Simulation summary

crystal & space group & case & method & remark & theoretical VBM–CBM gap [eV] & observed \\
\hline
CaIrSn & P4/nmm & under 6 GPa pressure & HSE06 hybrid DFT & - & 0.00 & - \\
IrRhCdPb & F-43m & on the lattice of IrRhCdGa & rSCAN & - & 0.00 & - \\
RbSc2Cl7 & Cmmm & - & evGW@r2SCAN & - & 6.55 & - \\
VNb$_{2}$ & I4/mmm & - & HISS & - & 0.00 & - \\
SnSi$_{4}$C$_{5}$ & Imm2 & - & HSE06 hybrid DFT & - & 1.69 & - \\
CoPtF$_{6}$ & R$\bar{3}$ & biaxial ε$_{∥}$ = +1.6%, (10$\bar{1}$0) plane & TASK & - & 1.22 & - \\
In$_{2}$Ga$_{2}$S$_{5}$Se & C2 & - & HSE06 hybrid DFT & - & 0.98 & - \\
Hg$_{5}$SSe$_{4}$ & I$\bar{4}$m2 & - & r2SCAN meta-GGA & - & 0.00 & - \\
Pd$_{3}$Zn & Pm$\bar{3}$m & biaxial ε$_{∥}$ = +1.5%, (001) plane & HSE06 hybrid DFT & - & 0.00 & - \\
Cs2RbScF6 & Fm-3m & on the lattice of Cs2RbAlF6 & GW (G0W0 from r2SCAN) & - & 10.74 & - \\
Ag$_{8}$SF$_{6}$ & R$\bar{3}$ & biaxial ε$_{∥}$ = +0.5%, (10$\bar{1}$0) plane & r2SCAN+rVV10 & - & 0.29 & - \\
cadmium telluride (CdTe) & R3m & - & HSE06 hybrid DFT & - & 1.53 & CdTe (sphalerite, F-43m): band gap = 1.5 eV (at Γ) \\
zinc-blende magnesium telluride & - & - & HSE06 hybrid DFT & - & 3.25 & band gap = 3.5 eV (quoted in the Experimental column of Table 1) \\
ScSnTe & P4/nmm & under 4 GPa pressure & r2SCAN meta-GGA & - & 0.00 & - \\
RbBaP & P63/mmc & - & GAM & - & 0.75 & - \\
RbCdClBr2 & P21/m & - & ωB97X & - & 8.82 & - \\
YTiAl$_{4}$ & F$\bar{4}$3m & in the YScAl$_{4}$ lattice & N12 & - & 0.00 & - \\
cubic inverse perovskite Ca$_{3}$GeO & - & ε_[001] = +0.75%, uniaxial & r2SCAN meta-GGA & - & 0.20 & unstrained Ca3GeO (Imma): band gap = 0.8 eV (powder, diffuse reflectance) \\
PdAgO2 & Pmmm & +1% biaxial strain in the (001) plane & LAK & - & 0.00 & - \\
MnBeGeSiAs$_{4}$ & I$\bar{4}$ & - & HSE03 & - & 0.53 & - \\
InGaY$_{2}$N$_{4}$ & R3m & ε_[11$\bar{2}$0] = +3.6%, uniaxial & DD-r2SCANH & - & 1.82 & - \\
TiZn2Sb & I-4m2 & on the lattice of ZrZn2Sb & M06-SX & - & 0.00 & - \\
silver nitrate (AgNO$_{3}$) & P2$_{1}$2$_{1}$2 & - & HSE06 hybrid DFT & - & 3.54 & - \\
stannite silver zinc tin sulfide & - & +1% biaxial strain parallel to (110), zero out-of-plane strain & RS-DDH & - & 1.41 & - \\
Mg$_{2}$ZnAs$_{2}$ & P3m1 & - & DFT (PBEsol) & - & 0.45 & - \\
ZrNi$_{2}$Si$_{2}$ & I4/mmm & biaxial ε$_{∥}$ = -1.5%, (110) plane & HSE06 hybrid DFT & - & 0.00 & - \\
Ca$_{3}$SeSiC$_{2}$ & Cmmm & - & HSE06 hybrid DFT & - & 1.44 & - \\
SrBi$_{2}$HfO$_{6}$ & R3 & under 4 GPa pressure & GW (G0W0 from HSE06) & - & 4.41 & - \\
Ti6Ru2CoNiCu2 & I4mm & - & HSE12 & - & 0.00 & - \\
HfZr3Ge2N2 & P3m1 & on the lattice of HfZr3Sn2N2 & mBEEF & doubtful: the cell isn't fully relaxed & 0.00 & - \\
N$_{2}$SeS$_{2}$O$_{2}$ & C2/c & under 2 GPa pressure & HSE06+D3(BJ) & - & 2.21 & - \\
2H-YCuO2 & P63/mmc & +1.6% uniaxial strain along [0001], other dimensions held & HSE06 hybrid DFT & - & 3.99 & unstrained YCuO2 (phase not stated): optical gap = 3.5 eV \\